First-principles data

When fluorite ThO2 (-1% biaxial strain parallel to (001)) is calculated with r2SCAN (remark: doubtful), the electron effective mass is 1.50 m_e.
When AlBNAs (Pmm2) is calculated with revPBE, the density of states within about 0.2 eV of the Fermi level is 0.203 states/eV per atom and the mean Fermi velocity is 8.208 10⁵ m/s.
When Pb5CdTe6 (C2/m) is calculated with PBE, the shortest distance from Cd to its first shell of neighbours is 3.118 Å and the longest distance from Cd to its first shell of neighbours is 3.134 Å.
We ran rev-vdW-DF2 on TaV2N3 (P-6m2) and found that its theoretical band gap is 0.0 eV.
Experimentally, ScN (Fm-3m) has a highest zone-centre phonon of 340.7 cm⁻¹ (film, spectroscopic ellipsometry). We ran r2SCAN on rock-salt ScN (Fm-3m) (remark: without LO-TO splitting) and found that its highest zone-center phonon is 306 cm-1.
When K2NaCl3 (I4/mmm) (-3% biaxial strain parallel to (001)) is calculated with r2SCAN, the electron effective mass is 0.44 m_e.
When InGa3AlN5 (P1) (P1 ordering, 60% unlike pairs) is calculated with PBE, the density is 5.674 g/cm³, the mean distance to the nearest neighbour is 1.958 Å, the lattice constant a is 5.644 Å, the lattice constant b is 6.542 Å and the lattice constant c is 7.309 Å.
We ran PBE on a sheet of VNbS4 and found that its density of states within about 0.2 eV of the Fermi level is 0.448 states/eV per atom, its spin polarisation near the Fermi level is -28.07 % and its largest spin moment on one atom is 1.035 μB.
When HfNb3N4 (P-6m2) is calculated with MACE-MPA-0 (machine-learned potential), the formation energy is -1.3 eV/atom.
We ran r²SCAN+D4 on cubic perovskite RbZnF3 (Pm-3m) and found that its theoretical band gap is 4.7 eV.
We ran mBJ on cubic BaZrO3 (Pm-3m) (remark: doubtful) and found that its hole mass (harmonic mean over directions) is 1.517 m_e.
When In2GaSe2S (Cm) (+2.4% biaxial strain parallel to (100)) is calculated with HSE06@PBE, the theoretical band gap is 1.2 eV.
When a two-dimensional crystal of ZnGeSe2 is calculated with LDA (remark: doubtful), the electron affinity is 5.5 eV.
We ran revPBE on a sheet of MoSTe (remark: doubtful) and found that its electron affinity is 3.3 eV.
When Si3CGe2 (Cm) is calculated with PBE, the density of states within about 0.4 eV of the Fermi level is 0.138 states/eV per atom.
We ran LDA on Si4Ge3C (P-43m) and found that its formation energy is 0.2 eV/atom.